Simulation summary

DFT-HSE06 run on ε-dititanium nitride (P42/mnm, tetragonal), ε_[001] = -1.5%, uniaxial finished: V/N = 12.0 A^3/atom [lab value: unstrained Ti2N (P42/mnm): volume = 12.37 Å³/atom (diffraction)]
DFT-HSE06 run on InGaAl2O6 (Cm) finished: calculated band gap = 4.27 eV
rev-vdW-DF2 run on Ag2Bi2O2SSe (P4mm) finished: C13 = 55.33 GPa, C33 = 97.99 GPa, C44 = 31.00 GPa, isotropic Poisson ratio (VRH) = 0.312, vL (polycrystal) = 3.814 km s⁻¹, aggregate shear-wave velocity VS = 1.993 km s⁻¹
DFT-HSE06 run on Pt3ZrSSe7 (Cm, monoclinic) (remark: doubtful: it includes the strain energy of another functional's geometry) finished: formation energy from the elements = -0.72 eV per atom
DFT-r2SCAN run on In2PtGeO6 (R3, rhombohedral), +3.6% [0001] uniaxial strain, lateral dimensions fixed finished: strain energy = 9.701 meV/atom, uniaxial stress (+ tensile, − compressive) = 7.224 GPa
PET-OMAD-S (machine-learned potential) run on Cu4ZrLi (F-43m, cubic) finished: compression modulus = 115 GPa
DFT-r2SCAN run on OsCoBa2O6 (P4/mmm, tetragonal), P4/mmm ordered phase, 67% dissimilar pairs finished: electronic DOS in a window of about ±0.4 eV centered on the Fermi energy = 0.358 states/eV per atom, spin polarization near EF = 30.81 %, largest single-site spin moment (m_max) = 2.870 Bohr magnetons
HSE06+D3(BJ) run on sudovikovite (platinum(IV) selenide), ε_[11-20] = -0.5%, uniaxial finished: calculated band gap = 0.00 eV [lab value: PtSe2 (1T, P-3m1): band gap = 0.62 eV (film, bilayer, scanning tunneling spectroscopy)]